First-principles data

[LDA] FePd3Ni4 in Immm: magnetic moment per atom = 0.84 μB/atom
[PBEsol] Pt2Si in P-62m, +2.25% shear strain between [1-100] and [0001]: N(E) within ~0.2 eV of EF = 0.203 states/eV per atom, strain energy = 2.283 meV atom⁻¹, shear stress τ = 2.262 GPa
[vdW-DF-C09] lanthanum gallium oxide in Pm-3m: calculated minimum direct band gap = 3.566 eV [experiment: LaGaO3 (orthorhombic perovskite, Pnma): band gap 4.4 eV]
[SevenNet-0 (machine-learned potential)] magnesium tin nitride in R-3m: enthalpy of formation = -0.27 eV per atom
[LDA] PtNi3 in I4/mmm, ↑↓↑↓ spin stacking of (100) planes: magnetic moment per atom = 0.00 μB/atom [experiment: Ni0.75Pt0.25 (alloy): saturation moment per atom 0.44 μB]
[PBEsol] Al2TaPO8 in Cmmm, at 6 GPa: reciprocal of the direction-averaged inverse hole effective mass = 1.779 m₀
[r²SCAN] Cu4CdSn in C2/m: enthalpy of formation = 0.09 eV per atom
[MACE-MPA-0 (machine-learned potential)] Sr2PdAg in Fm-3m: mean atomic volume = 28.2 Å³/atom
[rVV10] C7BrF4N in Pna21: mean atomic volume = 13.7 Å³/atom [experiment: volume 14.34 Å³/atom (180 K, diffraction)]
[LDA] TiGeO4 in I-4m2: calculated minimum direct band gap = 2.535 eV
[LC-ωPBE] MnAl2TiO6 in R3, under biaxial strain of +1% in the (0001) plane (remark: not the ground state): magnetic moment per atom = 0.50 μB/atom
[BEEF-vdW] Sc3Hf3MnTeSe in P-6, ferromagnetic: N(E) within ~0.4 eV of EF = 0.950 states/eV per atom, spin polarization near EF = -0.14 %, largest on-site spin moment = 0.888 Bohr magnetons
[PBEsol] CaNb2Se6 in C2/m: enthalpy of formation = -0.80 eV per atom
[r²SCAN] LiNbO3-type TiMnO3, under biaxial strain of -2.4% in the (0001) plane (remark: doubtful): strain energy = 13.95 meV atom⁻¹
[r²SCAN] MnFePt2Ni4 in Pmm2: N(E) within ~0.2 eV of EF = 0.479 states/eV per atom, spin polarization near EF = -40.06 %, largest on-site spin moment = 3.719 Bohr magnetons
[r²SCAN] In3AlP4 in R-3m, +3% uniaxial strain along [0001]: mean atomic volume = 19.8 Å³/atom
[PET-OMat-S (machine-learned potential)] MoAgCl6 in R-3, uniaxially strained by +2% along [1-100]: mean atomic volume = 25.6 Å³/atom
[PBEsol] ordered W0.75Mo0.25O3 in Pmmm, under biaxial strain of -0.8% in the (010) plane (remark: doubtful): reciprocal of the direction-averaged inverse hole effective mass = 1.680 m₀
[TM] Ba2OsCoO6 in Fm-3m (remark: not the ground state): mean atomic volume = 12.9 Å³/atom
[r²SCAN] ordered GaP0.875Sb0.125 in I-42m: enthalpy of formation = -0.45 eV per atom
[PET-OMAD-S (machine-learned potential)] ordered In0.375Ga0.625P0.75As0.25 in R3m (remark: without LO-TO splitting): maximum zone-center phonon frequency (no LO-TO splitting) = 356 cm⁻¹
[GLLB-SC] ordered HfSn0.5Ge0.5O4 in I-4m2, shear strain of +2.25% between the [110] and [001] directions (remark: doubtful): reciprocal of the direction-averaged inverse hole effective mass = 1.814 m₀
[PBEsol] FeTi2Ga2 in P4/mbm, under biaxial strain of +3% in the (001) plane (remark: doubtful): strain energy = 15.92 meV atom⁻¹
[PBEsol+SOC] CrPd6Au2 in C2/m: N(E) within ~0.2 eV of EF = 1.226 states/eV per atom, largest on-site spin moment = 2.935 Bohr magnetons, largest single-atom μ_orb (magnitude) = 0.061 Bohr magnetons
[PBEsol] NaAlSiSe4 in I-4 (remark: without LO-TO splitting): maximum zone-center phonon frequency (no LO-TO splitting) = 415 cm⁻¹
[HSE06] Cu4CoSi2S7 in C2 (remark: not the ground state): mean bond length between the Co site and its 4 nearest neighbours = 2.333 Å
[LDA] silicon(IV) fluoride in I-43m: ν_VRH = 0.303
[HSE06] Zr6MnSn2 in P-62m: enthalpy of formation = -0.20 eV per atom
[Stillinger-Weber (force field)] ordered Hg0.2Zn0.8Se0.8Te0.2 in R3m: Hill shear modulus = 25.35 GPa, polycrystalline Young's modulus (Hill) = 67.55 GPa, C11 = 112.6 GPa, C12 = 53.52 GPa, C13 = 45.82 GPa, C33 = 93.68 GPa
[MACE-MPA-0 (machine-learned potential)] BeAg2GeSe4 in Ama2: mean atomic volume = 24.2 Å³/atom
[LDA] cadmium carbodiimide in R-3m (remark: doubtful: it includes the strain energy of another functional's geometry): enthalpy of formation = -0.03 eV per atom
[PET-OMat-S (machine-learned potential)] Ca3MgGe6 in Pm: mean atomic volume = 27.2 Å³/atom